Calculated properties

Task: estimate the rigid-ion Morse (force field) result for rock-salt SrO (Fm-3m) (+0.8% biaxial strain in the (001) plane).
Answer: volume per atom 17.3 Å^3/atom
Experiment gives unstrained SrO (Fm-3m) a volume of 17.18 Å³/atom (diffraction).

Q: What does PET-OMat-S (machine-learned potential) give for Pb$_{2}$FeMnLa (I$\bar{4}$m2) (remark: not the ground state; without LO-TO splitting)?
A: The highest-frequency Γ mode without LO–TO splitting is 177 1/cm.

Task: estimate the LAK result for CdSr$_{2}$Sb$_{2}$ (Cmc2$_{1}$) (remark: doubtful: it includes the strain energy of another functional's geometry).
Answer: formation energy -0.92 eV/atom

Q: What does r²SCAN give for Ga4AlN4As (I-4m2) (remark: without LO-TO splitting)?
A: The highest-frequency Γ mode without LO–TO splitting is 676 1/cm.